When HfTiN2 in P-6m2 is calculated with SCAN (remark: doubtful), the average vF is 4.235 10⁵ m/s.
When rock-salt scandium(III) nitride in No. 225 is calculated with BLYP (remark: doubtful: the gap is so narrow that the bands may be crossed or inverted), the theoretical direct gap Eg,dir is 1.033 eV. In the lab, it shows a smallest direct gap of 2.1 eV (rock-salt).
When high cristobalite (silicon(IV) oxide) is calculated with PET-OMAD-S+D3(BJ) (machine-learned potential) (remark: without LO-TO splitting), the highest-frequency Γ mode without LO–TO splitting is 1187 cm⁻¹. In the lab, SiO2 (rutile (stishovite), P42/mnm) shows a highest zone-centre phonon of 967 cm⁻¹ (Raman scattering).
When wurtzite InN in P63mc (-1% uniaxial strain along [0001]) is calculated with PET-MAD-S 1.6 (machine-learned potential) (remark: without LO-TO splitting), the highest-frequency Γ mode without LO–TO splitting is 571 cm⁻¹. When InN (F-43m) is measured, the highest zone-centre phonon is 457 cm⁻¹ (film, Raman scattering).
We ran MACE-MPA-0 (machine-learned potential) on monoclinic ZrO2 in P21/c (+2% uniaxial strain along [001], other dimensions held) and found that its E_strain is 4.302 meV per atom and its uniaxial stress (tension positive) is 5.557 GPa.
When PtSSe in No. 186 (at 1 gigapascals) is calculated with r2SCAN+D3(BJ), the lattice parameter a is 3.496 Å, the cell parameter along the c axis is 10.81 Å, the crystallographic density Dx is 8.884 g/cc, the mean nearest-neighbour distance is 2.475 Å and the average distance from the Pt site to its 6 nearest neighbors is 2.491 Å.
When SnPb7S2Se6 in No. 6 is calculated with rev-vdW-DF2, the crystallographic density Dx is 7.666 g/cc, the mean nearest-neighbour distance is 2.991 Å, the lattice parameter a is 4.333 Å, the unit cell dimension b is 4.304 Å, the cell parameter along the c axis is 24.47 Å and the angle β between the conventional lattice vectors a and c is 90.01 degrees.
We ran SevenNet-0 (machine-learned potential) on AuIn3 in No. 136 and found that its frequency of the lowest Γ-point optical mode (negative values denote imaginary frequencies) is -27.68 cm⁻¹.